Computed values

- ordered Hf0.5Ti0.5O2 [I-4m2]: r2SCAN theoretical electronic band gap 2.6 eV [experiment: Hf0.5Ti0.5O2 (orthorhombic, Pbcn): optical gap 3.42 eV (film, as deposited, indirect allowed transition, XPS Hf:Ti 0.48:0.52, optical absorption)]
- FeCo2Ni2, (100)-oriented slab, film thickness ~11 Å, plane indexed on the ordered lattice, Pt replacing the outermost Co atoms: PBEsol theoretical electronic band gap 0.0 eV
- GaTaO4 [Pmc21], (010) surface, film thickness 15.0 Å: HSE06@PBE theoretical electronic band gap 4.7 eV [experiment: bulk GaTaO4 (P2/c): band gap 4.61 eV (powder, diffuse reflectance)]
- alpha-cristobalite SiO2, (001) surface, film thickness 8.8 Å: HSE06@PBE theoretical electronic band gap 5.5 eV [experiment: bulk SiO2 (quartz, P3121): band gap 9.0 eV (approximate)]
- ordered TlGaSe0.5S1.5 [Pma2]: HSE06 theoretical electronic band gap 1.1 eV
- MnFeCo [P3m1]: PBE theoretical electronic band gap 0.0 eV
- ordered Mg0.5Zn0.5O [P-6m2]: HSE06@PBE theoretical electronic band gap 2.9 eV [experiment: Mg0.5Zn0.5O (alloy): band gap 4.5 eV (film, metastable solid solution)]
- wakefieldite (YVO4): HSE06 theoretical electronic band gap 4.5 eV [experiment: band gap 3.8 eV (zircon, single crystal, optical absorption and reflectance)]
- beta-FeB [Pnma]: LDA theoretical electronic band gap 0.0 eV [experiment: band gap 0 eV (a metal, no gap)]
- SnWS2Se2 [P-6m2]: PBE theoretical electronic band gap 0.0 eV
- TiGeSb, (100) film, about 7 Å thick: WC theoretical electronic band gap 0.0 eV
- NiAs-type SnCu [P63/mmc], (10-10) surface, film thickness 14.3 Å: r2SCAN theoretical electronic band gap 0.0 eV
- Na3HF2 [C2/m]: PW91 theoretical electronic band gap 4.2 eV
- NiAl5 [P2/m]: LDA theoretical electronic band gap 0.0 eV
- ordered Sn0.5Ge0.5S [Cm], (010) surface, film thickness 7.8 Å: revPBE theoretical electronic band gap 0.9 eV
- Sn3S2O4, sheet: PBEsol theoretical electronic band gap 2.8 eV